First-principles data

[DFT (PBEsol)] tetragonal Ir3CuAl4 (space group P4/mmm): lowest optical phonon at the zone centre (negative if imaginary) = 74.87 cm⁻¹
[HSE06 hybrid DFT] Ag3P11 (space group Cm): lattice constant a = 13.02 Å, lattice constant b = 7.610 Å, lattice constant c = 6.662 Å, density = 3.811 g/cm³, mean distance to the nearest neighbour = 2.256 Å, β of the conventional cell = 118.7 °; vs observed: density = 3.88 g/cm³ (monoclinic, X-ray density, X-ray diffraction)
[mBEEF] tetragonal Fe8Al (space group I4/mmm): density of states within about 0.2 eV of the Fermi level = 0.669 states/eV per atom, spin polarisation near the Fermi level = -45.33 %, largest spin moment on one atom = 2.624 μB
[r2SCAN meta-GGA] monoclinic Bi3GaP4 (space group Pm): density = 5.834 g/cm³, mean distance to the nearest neighbour = 2.546 Å, lattice constant a = 6.163 Å, lattice constant b = 4.010 Å, lattice constant c = 9.492 Å, β of the conventional cell = 95.35 °
[HSE06 hybrid DFT] tetragonal TiRh4Al3 (space group I4/mmm) (remark: without LO-TO splitting): highest zone-center phonon = 376 cm⁻¹
[r²SCAN+D3(BJ)] tetragonal Hf4SiP (space group I422): formation energy = -0.98 eV per atom
[r2SCAN meta-GGA] orthorhombic Ga3BP3Bi (space group Amm2): lowest optical phonon at the zone centre (negative if imaginary) = 67.56 cm⁻¹
[WC] rhombohedral CdSnTe2 (space group R-3m): density of states within about 0.2 eV of the Fermi level = 0.287 states/eV per atom, mean Fermi velocity = 6.174 10⁵ m/s
[DFT (PBEsol)] monoclinic NaSe (space group C2/m), on the lattice of NaS (remark: without LO-TO splitting): highest zone-center phonon = 283 cm⁻¹
[DFT (PBEsol)] rhombohedral Mg2Hg2S3Se (space group R3m): volume = 24.7 Å³ per atom
[DFT (PBEsol)] orthorhombic Cs2PdTe2 (space group Immm): volume = 37.2 Å³ per atom
[SevenNet-0 (machine-learned potential)] orthorhombic Cu2O (space group Cmcm) (remark: doubtful: it relaxed to a cell whose proportions differ from the given one's by over 8%): volume = 12.5 Å³ per atom; vs observed: Cu2O (Pn-3m): volume = 12.96 Å³/atom (diffraction)
[RPA@r²SCAN] cubic LiHfRhSi (space group F-43m): formation energy = -0.75 eV per atom
[DFT (PBEsol)] orthorhombic ScTi (space group Pmma): longitudinal speed of sound in a polycrystal = 5.764 km/s, transverse speed of sound in a polycrystal = 3.136 km/s, elastic Debye temperature = 385.2 K
[DFT-LDA] orthorhombic V3Ag (space group Cmmm): formation energy = 0.12 eV per atom
[SOGGA] rhombohedral Ag2PbCdCl6 (space group R3) (remark: doubtful): hole mass (harmonic mean over directions) = 1.598 m_e
[BEEF-vdW] orthorhombic AgNi5 (space group Pmmm): volume = 12.3 Å³ per atom
[r2SCAN meta-GGA] monoclinic Tl2Sn2S3 (space group C2/m): calculated band gap = 0.38 eV
[r2SCAN meta-GGA] cubic Ba2GaSbO6 (space group Fm-3m) (remark: doubtful): hole mass (harmonic mean over directions) = 1.036 m_e
[vdW-DF2] TaZr2 (space group I4/mmm): calculated band gap = 0.00 eV
[B3LYP+SOC] Ba2YLuO5 (space group P1): calculated band gap = 4.29 eV
[HSE06 hybrid DFT] tetragonal Ca2IrGaN (space group P4/mmm): bulk modulus = 86 GPa
[MS0] orthorhombic Ba2Pd3P (space group Pmm2): density of states within about 0.2 eV of the Fermi level = 0.486 states/eV per atom
[rigid-ion Morse (force field)] NiAs-type BaO (space group P63/mmc), -3% biaxial strain in the (11-20) plane, other dimensions held: energy relative to the unstrained cell = 17.23 meV/atom, mean in-plane stress, positive in tension = -4.684 GPa